DFT results

HSE06 run on tetragonal Gd3S2F4 [I4/mmm, No. 139], -1.5% axial strain in the [001] direction finished: mean atomic volume = 16.5 Å^3/atom
HSE06+D3(BJ) run on monoclinic C3H3IN2O3 [P2_1/m, No. 11], at a pressure of 1.5 GPa (remark: without LO-TO splitting) finished: top zone-centre optical mode = 3233 cm^-1
AM05 run on tetragonal SrAl2SnO6 [P4/mmm, No. 123] finished: E_f = -2.44 eV per atom
HSE06 run on tetragonal Co2Ag3Al3 [P4/mmm, No. 123], at a pressure of 7.5 GPa finished: calculated band gap Eg = 0.00 eV
PET-OMAD-S (machine-learned potential) run on monoclinic TaMo [C2/m, No. 12] finished: mean atomic volume = 16.4 Å^3/atom
PBEsol run on orthorhombic Ta3NiGe2Si2 [Pmm2, No. 25] finished: D(E) averaged from about 0.2 eV below to about 0.2 eV above EF = 0.384 states/eV per atom
HSE06+D3(BJ) run on 1T-NbS2 finished: bulk modulus K = 61 GPa [experimental value: NbS2 (phase not stated): bulk modulus = 57 GPa]
PBEsol run on tetragonal Li [I4/mmm, No. 139] finished: elastic tensor component C33 = 15.28 GPa, elastic tensor component C44 = 12.44 GPa, ν (Hill average) = 0.334, longitudinal sound speed in the polycrystalline material = 6.062 km/s, polycrystalline transverse sound velocity = 3.027 km/s, Debye temperature from elastic constants = 372.2 K [experimental value: Li (Im-3m): transverse speed of sound = 2.29 km/s (polycrystal, 295 K, ultrasonic pulse-echo); Li (bcc, Im-3m): longitudinal speed of sound = 6030 m/s, or 6.03 km/s (293 K); Li (phase not stated): Poisson's ratio = 0.359 (83 K), Debye temperature = 344 K (low temperature limit)]
SevenNet-0 (machine-learned potential) run on tetragonal Rb2AgHoF6 [P4/mmm, No. 123] finished: polycrystalline transverse sound velocity = 1.742 km/s, Debye temperature from elastic constants = 213.3 K
HSE06 run on orthorhombic URuB4 [Cmmm, No. 65] (remark: doubtful: it includes the strain energy of another functional's geometry) finished: E_f = -0.64 eV per atom
r2SCAN run on cubic PbSe [Pm-3m, No. 221] finished: D(E) averaged from about 0.2 eV below to about 0.2 eV above EF = 0.365 states/eV per atom, Fermi velocity averaged over the Fermi surface = 4.218 10⁵ m/s
CAM-B3LYP run on orthorhombic MgCu2SiS4 [Pmn2_1, No. 31], +1.5% biaxial strain parallel to (100), zero out-of-plane strain finished: calculated minimum direct energy gap = 5.931 eV [experimental value: unstrained MgCu2SiS4 (Pmn21): band gap = 3.2 eV (powder, UV/Vis/NIR diffuse reflectance)]
PBEsol run on tetragonal AuAlGeSe4 [I-4, No. 82] finished: mean atomic volume = 24.1 Å^3/atom
PBEsol run on orthorhombic ordered Hg0.25Mg0.5Zn0.25Te [Pmm2, No. 25] finished: calculated minimum direct energy gap = 1.012 eV
HSE06+D3 run on triclinic CH3F2NOS [P-1, No. 2], at a pressure of 0.5 GPa finished: mean atomic volume = 10.9 Å^3/atom
LDA run on SnNbMoS6 [P3m1] finished: D(E) averaged from about 0.2 eV below to about 0.2 eV above EF = 0.379 states/eV per atom